First-principles data

At the HSE06 hybrid DFT level, AgInI₄ (I4̄) (pressure: 3 GPa) shows a calculated Eg^dir of 2.643 eV.
According to HSE06+D3(BJ), CdI2-type hafnium diselenide (biaxial ε∥ = -0.75%, (0001) plane) has a calculated Eg^dir of 2.209 eV. In experiments on unstrained HfSe2 (1T, P-3m1), the smallest direct gap is 2.02 eV (reflectivity).
According to DD-RSH-CAM, TiNBr (R-3m) has a calculated Eg^dir of 2.811 eV.
According to HSE06 hybrid DFT, BeNa₂I₃Br (Cm) has a calculated Eg^dir of 4.924 eV.
According to AM05, Ga₃Al₂P₂Sb₃ (R3m) (biaxial ε∥ = +0.5%, (0001) plane) has a calculated Eg^dir of 0.234 eV.
At the r2SCAN0 level, Lu7InO12 (Pm) (on the lattice of Sc7InO12) shows a calculated Eg^dir of 5.639 eV.
According to HSE06 hybrid DFT, AgZn2I5 (P1) (at 3 GPa) has a calculated Eg^dir of 3.178 eV.
At the DSH level, B₂PAs (P4̄m2) (pressure: 8 GPa) shows a calculated Eg^dir of 1.953 eV.